Computed values

MoVTe4 (P-6m2, #187); rVV10; max. atomic spin moment m_s: 1.042 μ_B
VInF3 (Pm-3m, #221); PBEsol+U; max. atomic spin moment m_s: 2.734 μ_B
MnIrCo4 (F-43m, #216); hybrid DFT (HSE06); max. atomic spin moment m_s: 4.081 μ_B
NdSeF (Cmme, #67), using the NdTeF cell parameters; hybrid DFT (HSE06); max. atomic spin moment m_s: 2.970 μ_B
SrVO2 (R-3m, #166); hybrid DFT (HSE06) (remark: not the ground state); max. atomic spin moment m_s: 2.429 μ_B
Sr4BiMoH4 (Cmmm, #65); DFT (PBEsol) (remark: doubtful: two programs disagree under PBEsol); max. atomic spin moment m_s: 4.085 μ_B
RbNiAsF6 (P3); hybrid DFT (HSE06); max. atomic spin moment m_s: 1.773 μ_B
MnSc2S2Se2 (P1, #1); M08-HX; max. atomic spin moment m_s: 4.506 μ_B
VF2Cl2 (P2/c, #13), under 4.5 GPa; HISS; max. atomic spin moment m_s: 0.885 μ_B
NdSF (Cmme, #67); N12; max. atomic spin moment m_s: 2.965 μ_B
Cu2NiSiO4 (P2/m, #10), uniaxial strain ∥ [001]: -1.6%; DFT (PBEsol); max. atomic spin moment m_s: 1.510 μ_B; elastic strain energy: 2.200 meV/atom; applied uniaxial stress (σ > 0 for tension): -4.330 GPa
FeHfF6 (R-3m); LDA+U; max. atomic spin moment m_s: 3.717 μ_B
Ba2CuNiO4 (C2/m), -1% biaxial strain in the (001) plane; DFT (r2SCAN); max. atomic spin moment m_s: 0.563 μ_B; elastic strain energy: 1.996 meV/atom; mean in-plane stress (negative in compression): -2.037 GPa
NiC2N2SeS (Cm, #8); DFT (r2SCAN); max. atomic spin moment m_s: 1.465 μ_B
TaCoSn (F-43m, #216), using the VCoSn cell parameters; rSCAN; max. atomic spin moment m_s: 0.000 μ_B
stannite Ag2CoSnS4; hybrid DFT (HSE06); max. atomic spin moment m_s: 2.591 μ_B
CuSiO3 (R-3); hybrid DFT (HSE06); max. atomic spin moment m_s: 0.681 μ_B
LiFeF6 (R-3, #148), using the LiOsF6 cell parameters; rVV10+U; max. atomic spin moment m_s: 2.650 μ_B
magnetite (Fe3O4) (Fd-3m, #227), under 20 GPa; DFT (r2SCAN) (remark: doubtful: the run may have ended in a false, metastable or unconverged electronic or spin state); max. atomic spin moment m_s: 3.928 μ_B; vs experimental value: Fe3O4 (Fd-3m) at ambient pressure: ordered moment 3.82 μB (single crystal, for Fe, 298 K, A (tetrahedral) site, 1.2% Ti, room temperature uncertain)
Mn2RuC6As6 (P-31m, #162); r2SCANh; max. atomic spin moment m_s: 4.343 μ_B
CoPt3O6 (Cmmm, #65); DFT (PBEsol) (remark: not the ground state); max. atomic spin moment m_s: 2.539 μ_B
BaMnWO6 (P312, #149), uniaxial strain ∥ [11-20]: +1%; WC; max. atomic spin moment m_s: 2.644 μ_B
cubic spinel MgV2O4, uniaxial strain ∥ [001]: -0.8%; hybrid DFT (HSE06) (remark: not the ground state); max. atomic spin moment m_s: 1.869 μ_B; vs experimental value: MgV2O4 (Fd-3m): ordered moment 0.47 μB (for V, the component along c, at a low temperature, by neutron diffraction, on a single crystal)
MnGa2S3O (P1, #1); DFT (PBEsol) (remark: doubtful: two programs disagree under PBEsol); max. atomic spin moment m_s: 3.903 μ_B